PBE run on SiO2 [I4/mmm], at 3 GPa finished: electron effective mass = 0.61 m0; vs measured: SiO2 (amorphous): electron mass = 0.5 m_e (film, tunnelling effective mass, thermally grown thin oxide, Fowler-Nordheim tunnelling)
PBE run on orthorhombic SrHgPBr [Pmm2, no. 25], uniaxial strain ∥ [001]: +1% finished: calculated smallest direct gap = 1.009 eV
PBE run on Si2N2O [Cmc21], -1.2% uniaxial strain along [010] finished: lowest zone-center optical phonon frequency (negative if imaginary) = 183.1 cm-1, orientationally averaged electronic relative permittivity εr,∞ = 3.368, n_avg (long-wavelength limit, mean over directions) = 1.835; vs measured: unstrained Si2N2O (Cmc21): refractive index = 1.74 (at 589 nm, least principal value)
PBEsol run on V2O3 [R-3m] finished: density of states within about 0.2 eV of the Fermi energy = 0.424 states/eV per atom
SevenNet-l3i5 (machine-learned potential) run on orthorhombic FeCoPtNi [Pmmm, no. 47], biaxially strained by -1.6% in the (001) plane finished: E(ε) − E(0) = 6.266 meV per atom, mean biaxial stress (tension positive) = -5.269 GPa
LDA run on CsPbBr3 [Pnma] finished: enthalpy of formation = -1.6 eV atom⁻¹
PBEsol run on trigonal CdHgZnSe₃ [P3m1, no. 156] finished: calculated band-gap energy = 0.0 eV
PBE0 run on cubic perovskite SrTiO₃, at p = 2 GPa finished: calculated smallest direct gap = 4.378 eV; vs measured: SrTiO3 (cubic perovskite, Pm-3m) at ambient pressure: smallest direct gap = 3.75 eV
PBE run on AsGaAlP3 [P3m1] finished: enthalpy of formation = -0.1 eV atom⁻¹
BLYP run on orthorhombic Ti₂W₅ [Fmmm, no. 69], uniaxial strain ∥ [100]: +1% finished: average volume per atom = 17 Å^3/atom
PBE run on orthorhombic ordered In₀.₅Ga₀.₅P₀.₅As₀.₅ [Pmn2₁, no. 31], biaxially strained by +1% in the (001) plane finished: E(ε) − E(0) = 1.377 meV per atom, mean biaxial stress (tension positive) = 0.911 GPa
r2SCAN run on rhombohedral Bi₂FeAlO₆ [R3, no. 146], biaxially strained by +3% in the (0001) plane (remark: not the ground state) finished: net magnetization = 0.5 Bohr magnetons per atom
SevenNet-l3i5 (machine-learned potential) run on rhombohedral BaSnF₆ [R3̄, no. 148] finished: average volume per atom = 22 Å^3/atom
PET-OMat-S (machine-learned potential) run on tetragonal Ni₃Cu₃Al₂ [P4̄m2, no. 115] finished: C44 = 102.9 GPa, polycrystalline Poisson's ratio ν (Hill average) = 0.325, longitudinal wave speed cL in a polycrystal = 5.684 km s⁻¹, transverse wave speed cT in a polycrystalline solid = 2.894 km s⁻¹, Debye temperature from elastic constants = 424.8 K
r²SCAN+rVV10 run on hexagonal ordered GaTe₀.₅Se₀.₅ [P6₃mc, no. 186], ε_biax = +3% in the (0001) plane, all other strains zero (remark: without LO-TO splitting) finished: top zone-centre optical mode = 282 cm-1
PBE+D3(BJ) run on orthorhombic SiS₂ [Ibam, no. 72] finished: average volume per atom = 24 Å^3/atom; vs measured: volume = 24.65 Å³/atom (diffraction)
PBEsol run on NbMoPt2 [Pm], +2% biaxial strain in the (001) plane, other dimensions held finished: density of states within about 0.2 eV of the Fermi energy = 0.910 states/eV per atom, E(ε) − E(0) = 21.79 meV per atom, mean biaxial stress (tension positive) = 11.04 GPa
SevenNet-l3i5+D3(BJ) (machine-learned potential) run on Janus SnSSe [P3m1] finished: average volume per atom = 24 Å^3/atom
PBEsol run on trigonal LaLuO₃ [P3m1, no. 156], biaxially strained by -2% in the (0001) plane finished: strain perpendicular to the (0001) plane = 2.324 %
TASK run on rhombohedral ordered Mg₀.₅Zn₀.₅Se [R3m, no. 160] finished: electron effective mass = 0.20 m0
LDA run on hexagonal NbP [P6̄m2, no. 187] (remark: doubtful: it includes the strain energy of another functional's geometry) finished: enthalpy of formation = -1.1 eV atom⁻¹
HSE06 run on hexagonal WSe₂ [P6₃/mmc, no. 194], cell parameters taken from HfSe₂ finished: calculated band-gap energy = 0.4 eV; vs measured: unstrained WSe2 (2H): band gap = 1.2 eV (indirect, bulk)
PBE run on tetragonal CrN [I4/mmm, no. 139], biaxially strained by +2.4% in the (001) plane finished: average volume per atom = 9 Å^3/atom; vs measured: unstrained CrN (Fm-3m): volume = 8.92 Å³/atom (diffraction)
PBEsol+U run on tetragonal ordered Sr₀.₅Ca₀.₅ZrO₃ [P4/mmm, no. 123] (remark: doubtful) finished: directionally averaged hole effective mass (harmonic mean) = 1.239 m0